Task: estimate the rev-vdW-DF2 result for Ba3Tl2 (I4/mmm).
Answer: volume 42 Å3/atom

Q: What does r2SCAN+rVV10 give for LaCoSb2 (P4/nmm)?
A: The formation energy is -0.7 eV atom⁻¹.

Task: estimate the r2SCAN+D4 result for ZrCl (R-3m).
Answer: volume 23 Å3/atom
As measured, it has a volume of 22.37 Å³/atom (diffraction).

Q: What does DFT (r2SCAN) give for Nb5Se4 (I4/m)?
A: The compression modulus is 122 GPa.

Q: What does r2SCAN+rVV10 give for the (201) surface plane of pyrite-type rhodium ditelluride?
A: The work function φ is 4.8 eV.

Q: What does r2SCAN+rVV10 give for double perovskite Ba2NaO6Re?
A: The volume is 14 Å3/atom.
In the lab, Ba2NaO6Re (Fm-3m) shows a volume of 14.18 Å³/atom (diffraction).

Task: estimate the r2SCAN+rVV10 result for the (101) surface of PbZrO4 (I41/a).
Answer: surface formation energy 1.4 J m-2

Q: What does r2SCANh give for pyrochlore erbium titanate (remark: 4f levels left out)?
A: The computed direct band gap is 4.19 eV.

Q: What does DFT (r2SCAN) give for CoGa4Sc (Cmcm)?
A: The formation energy is -0.4 eV atom⁻¹.

Task: estimate the DFT (r2SCAN) result for the (0001) surface of Mg2Ni3P (R-3m) (no spin).
Answer: surface formation energy 1.4 J m-2

Task: estimate the the study of a defect (r2SCAN, against HSE06's band edges) result for interstitial Cu in La3Ga5ZrO14 (P321).
Answer: ΔEf of the defect at midgap under optimal growth conditions for its formation 1.69 eV and formation energy of interstitial Cu at mid-gap, referenced to elemental Cu 1.69 eV

Q: What does DFT (r2SCAN) give for the (010) surface plane of Co2CuGe2 (Pmma)?
A: The meta-GGA (r2SCAN) adsorption energy for *C is 2.828 eV, the energy of adsorption of CH3 (r²SCAN meta-GGA) is 0.34 eV and the r²SCAN adsorption energy difference ΔE_C − ΔE_CH3 is 2.49 eV.

Q: What does r2SCAN+U, at the excited state's structure give for BaCl5Gd (C2/c)?
A: The Ce³⁺ 5d level depth below the CBM is 0.65 eV.

Task: estimate the DFT (r2SCAN) result for the (310) surface of Pd5B2 (C2/c).
Answer: work function φ 4.9 eV

Task: estimate the DFT (r2SCAN) result for interstitial chlorine (Cl_i) in C3O2Zr6 (C2/m).
Answer: E_bind (single Cl interstitial) 0.26 eV, volume change on inserting one Cl atom 13.7 Å³ and change in total magnetization of the cell upon insertion of one Cl atom 0.00 μ_B

Q: What does r2SCAN with independent particles and r2SCANh's gap give for Cd15Mg8S24Sn (P1) (gap: own, wavelength: 589, thickness: 500)?
A: The spread in the absorption edge across light polarizations is 0.14 eV, the α(589 nm) is 0.74 per μm, the photovoltaic efficiency limit for an absorber thickness of 500 nm is 14.0 % and the ion-clamped dielectric constant within the independent-particle approximation (IPA) is 4.89.